Simulation summary

* orthorhombic WN (Pnma): HSE06 elastic Debye temperature θD 596.5 K
* monoclinic B4N2PAs (Cm): GGA-PBEsol elastic Debye temperature θD 969.1 K
* tetragonal ordered Cs0.5Rb0.5H (P4/mmm): AM05 elastic Debye temperature θD 173.9 K
* MnP-type WP (Pnma): HSE06 elastic Debye temperature θD 458.5 K; vs experimental value: Debye temperature 472 K (single crystal, calorimetric, low-temperature specific heat)
* Al6P4SbAs (C222): PET-OMAD-S (machine-learned potential) elastic Debye temperature θD 415.2 K
* cubic ZnPtCoTi (F-43m), in the unit cell of TiCoNiZn: r²SCAN elastic Debye temperature θD 407.9 K
* alpha-CW2 (P-3m1): r²SCAN elastic Debye temperature θD 450.2 K; vs experimental value: CW2 (phase not stated): Debye temperature 330 K
* orthorhombic KCsS (Pnma), in the unit cell of RbKS: GGA-PBEsol elastic Debye temperature θD 185.7 K